* cubic strontium titanium oxide (Pm3̄m, No. 221): rigid-ion Morse (force field) longitudinal speed of sound in a polycrystal 7.676 km/s, transverse speed of sound in a polycrystal 4.368 km/s, elastic Debye temperature 630.2 K [observed: longitudinal speed of sound 8.03 km/s (perovskite, isotropic aggregate), transverse speed of sound 4.778 km/s (perovskite, cubic, 298 K, Hill average of single-crystal constants, ultrasonic pulse), Debye temperature 515 K (from heat capacity below 9 K, on a single crystal)]
* InGa2Al2P5 (Pm): GFN1-xTB (tight binding) longitudinal speed of sound in a polycrystal 5.804 km/s, transverse speed of sound in a polycrystal 3.104 km/s, elastic Debye temperature 364.6 K
* In₆Al₂As₅PSb₂ (Imm2, No. 44): PET-MAD-S 1.6 (machine-learned potential) longitudinal speed of sound in a polycrystal 4.176 km/s, transverse speed of sound in a polycrystal 2.241 km/s, elastic Debye temperature 244.7 K
* Al4P3N (P-43m): DFT-PBE longitudinal speed of sound in a polycrystal 8.329 km/s, transverse speed of sound in a polycrystal 4.791 km/s, elastic Debye temperature 607.1 K
* Al₅InGa₂N₆As₂ (Imm2, No. 44): PET-OMat-S (machine-learned potential) longitudinal speed of sound in a polycrystal 6.576 km/s, transverse speed of sound in a polycrystal 3.611 km/s, elastic Debye temperature 495.5 K
* monteponite (cadmium(II) oxide): DFT-PBE longitudinal speed of sound in a polycrystal 4.887 km/s, transverse speed of sound in a polycrystal 2.398 km/s, elastic Debye temperature 335.3 K [observed: Debye temperature 450 K]
* Zr₄Co₄Bi₃Sb (P4̄3m, No. 215): DFT-PBE longitudinal speed of sound in a polycrystal 4.738 km/s, transverse speed of sound in a polycrystal 2.651 km/s, elastic Debye temperature 324.9 K
* CsSbO₃ (Pm3̄m, No. 221): MACE-MPA-0 (machine-learned potential) longitudinal speed of sound in a polycrystal 5.252 km/s, transverse speed of sound in a polycrystal 3.233 km/s, elastic Debye temperature 433.5 K
* AlGa₃N₂P₂ (Pm, No. 6): MACE-MPA-0 (machine-learned potential) longitudinal speed of sound in a polycrystal 5.755 km/s, transverse speed of sound in a polycrystal 3.188 km/s, elastic Debye temperature 424.0 K
* AlGa₃PAs₂Sb (Cm, No. 8): GFN1-xTB (tight binding) longitudinal speed of sound in a polycrystal 4.578 km/s, transverse speed of sound in a polycrystal 2.410 km/s, elastic Debye temperature 277.6 K
* SrBiSbO₆ (P312, No. 149): DFT-PBEsol longitudinal speed of sound in a polycrystal 4.801 km/s, transverse speed of sound in a polycrystal 2.581 km/s, elastic Debye temperature 345.8 K
* YInGa₂Al₂N₆ (P1, No. 1): DFT-PBEsol longitudinal speed of sound in a polycrystal 7.138 km/s, transverse speed of sound in a polycrystal 3.797 km/s, elastic Debye temperature 544.4 K
* Y₃ThN₄ (Pm3̄m, No. 221): DFT-PBEsol longitudinal speed of sound in a polycrystal 6.555 km/s, transverse speed of sound in a polycrystal 3.839 km/s, elastic Debye temperature 513.2 K
* InGa₃As₂Sb₂ (Fmm2, No. 42): PET-MAD-S 1.6 (machine-learned potential) longitudinal speed of sound in a polycrystal 4.156 km/s, transverse speed of sound in a polycrystal 2.386 km/s, elastic Debye temperature 262.5 K
* In₆SbAs₂P₃ (P31m, No. 157): r2SCAN+rVV10 longitudinal speed of sound in a polycrystal 4.372 km/s, transverse speed of sound in a polycrystal 2.353 km/s, elastic Debye temperature 258.3 K
* cubic mercuric telluride (F4̄3m, No. 216): PBEsol+D3(BJ)-ATM (remark: doubtful: the k-mesh, or the interpolation on it, may be too coarse) longitudinal speed of sound in a polycrystal 2.795 km/s, transverse speed of sound in a polycrystal 1.233 km/s, elastic Debye temperature 128.7 K [observed: longitudinal speed of sound 2.76 km/s (298 K), Debye temperature 141.5 K]